{"formula": "PtPdSeTe", "sg": "Pmm2", "case": "on the lattice of PdPtSTe", "xc": "GGA-PBEsol", "avg. NN distance r_NN [angstrom]": 2.429, "mean Se-site bond distance (CN = 4) [angstrom]": 2.404}
{"formula": "CuAu-ordered AgInSe2", "sg": "P-4m2", "case": "+1.5% biaxial strain in the (110) plane", "xc": "DFT-LDA", "remark": "without LO-TO splitting", "ω_max(Γ) [cm-1]": 209, "experiment": "unstrained AgInSe2 (I-42d): highest zone-centre phonon = 219 cm⁻¹ (single crystal, polarised far-infrared reflectivity at room temperature)"}
{"formula": "fcc iridium", "xc": "GGA-PBEsol", "volume [A^3/atom]": 14.1, "experiment": "volume = 14.15 Å³/atom (diffraction)"}
{"formula": "ZnGaScO₄", "sg": "R3m", "case": "on the lattice of InGaZnO4", "xc": "PBEsol+D3(BJ)", "softest optical mode frequency at q = 0 (negative if unstable) [cm-1]": 102.1}
{"formula": "ordered BaZr₀.₅Ti₀.₅O₃", "sg": "P4/mmm", "case": "-4.5% biaxial strain in the (001) plane", "xc": "GGA-PBE", "calculated bandgap [eV]": 1.85, "experiment": "unstrained BaZr0.5Ti0.5O3 (alloy, Pm-3m): band gap = 3.3 eV (diffuse reflectance)"}
{"formula": "Ru", "sg": "Im-3m", "xc": "GGA-PBE", "density [g/cm^3]": 11.83, "avg. NN distance r_NN [angstrom]": 2.641, "cell length a [angstrom]": 3.050, "d_min(Ru–any atom) [angstrom]": 2.641, "experiment": "Ru (hcp, P63/mmc): density = 12.3 g/cm³ (293 K)"}
{"formula": "MgNb2O6", "sg": "Cmmm", "xc": "HSE06@PBE", "calculated lowest direct bandgap [eV]": 4.209, "experiment": "MgNb2O6 (Pbcn): optical gap = 4.2 eV (single crystal, 15 K, optical absorption edge)"}
{"formula": "Sc₃YLu₂O₉", "sg": "P3m1", "case": "+3% biaxial strain in the (0001) plane, other dimensions held", "xc": "MS2", "calculated bandgap [eV]": 3.60}
{"formula": "RuBiO₃", "sg": "R3m", "xc": "MACE-MPA-0 (machine-learned potential)", "Hill-averaged shear modulus G_H [GPa]": 42.71, "E_VRH [GPa]": 114.3, "c11 [GPa]": 179.8, "c12 [GPa]": 97.81, "c13 [GPa]": 85.44, "c33 [GPa]": 163.1}
{"formula": "baddeleyite-type TaNO", "case": "+3% uniaxial strain along [100], other dimensions held", "xc": "GGA-PBE", "calculated bandgap [eV]": 2.04, "experiment": "unstrained TaNO (P21/c): band gap = 2.4 eV (powder, metal-loaded photocatalyst)"}
{"formula": "AgLa₄LiO₈", "sg": "Cmmm", "xc": "r²SCAN", "calculated lowest direct bandgap [eV]": 1.609}
{"formula": "Ba2TiNbO6", "sg": "P4/mmm", "xc": "GGA-PBEsol", "N(E) within ~0.2 eV of E_F [states/eV per atom]": 0.205}